clinopyroxene Ge2MnO6Sr / r2SCAN+U / occupation n_3d per Mn atom 5.2 / Mn 3d-band center vs. VBM (occupied states) -2.21 eV / occupation n_4s per Ge atom 0.5 / Ge 4s-band center vs. VBM (occupied states) -8.79 eV / occupation n_4p per Ge atom 1.0 / Ge 4p-band center vs. VBM (occupied states) -5.69 eV
Y2Sc2BiP (I4mm) / r²SCAN / Bader volume averaged over Y sites 20.2 Å³ / Bader volume averaged over Sc sites 15.1 Å³ / Bader volume averaged over Bi sites 41.8 Å³ / Bader volume averaged over P sites 31.8 Å³
CeK2Se4Tl (P2/m, no. 10) / r2SCAN+rVV10 / V_zz at the Tl nucleus 10.7 ×10²¹ V/m² / electric field gradient asymmetry η at the thallium nucleus 0.33
chantalite (Al2CaH4O8Si) / r²SCAN / atomic volume 9 Å³/atom [experimental value: volume = 8.92 Å³/atom (diffraction)]
Cl6CsFeIn (C2, no. 5) / r2SCAN+U+rVV10 / Fe–Cl nearest-neighbor distance 2.47 Å / In–Cl nearest-neighbor distance 2.52 Å / Cs–Cl nearest-neighbor distance 3.42 Å
PtZr5 (Cm, no. 8) / r²SCAN / imaginary part of the interband dielectric function at 0.5 eV 107 / imaginary part of the interband dielectric function at 0.75 eV 64 / imaginary part of the interband dielectric function at 1 eV 48 / imaginary part of the interband dielectric function at 1.25 eV 40 / imaginary part of the interband dielectric function at 1.5 eV 31 / imaginary part of the interband dielectric function at 2 eV 23
AuBaNSr (Cmcm, no. 63) / HSE06 / theoretical energy gap 0.1 eV
Hf2Pt9V (P4/mmm, no. 123) / r²SCAN / magnetic moment on the vanadium atom 1.77 μB
LaY7 (Fm-3m, no. 225) / r²SCAN / modulus of hydrostatic compression 35.1 GPa
AlGa2Hf (I-4m2, no. 119) / r²SCAN / formation energy -0.4 eV/atom
MgNiO4Rh (Imma, no. 74) / r2SCAN+U / electric field gradient asymmetry η at the rhodium nucleus 0.39
K4Mg2PbSn (Amm2) / r²SCAN / occupation n_5s per Sn atom 1.7 / Sn 5s-band center vs. VBM (occupied states) -6.54 eV / occupation n_5p per Sn atom 4.1 / Sn 5p-band center vs. VBM (occupied states) -0.91 eV
Ac2NiO4 (I4/mmm) / HSE06 / theoretical energy gap 3.0 eV
LiPaSc2Se6 (R3, no. 146) / r2SCAN+rVV10 / ⟨q_Bader⟩(Li) 0.90 e / ⟨q_Bader⟩(Sc) 1.81 e / ⟨q_Bader⟩(Pa) 2.18 e / ⟨q_Bader⟩(Se) -1.12 e
AsBa2BiMg (Cmc2_1, no. 36) / r2SCAN+rVV10 / elastic shear modulus 20.3 GPa / modulus of elasticity 50.9 GPa / Poisson's coefficient ν 0.26 / crystallographic density D_x 5.38 g cm⁻³ / modulus of hydrostatic compression 34.4 GPa / universal elastic anisotropy index 0.47
CuMn10N8 (C2/m, no. 12) / r²SCAN / formation energy -0.5 eV/atom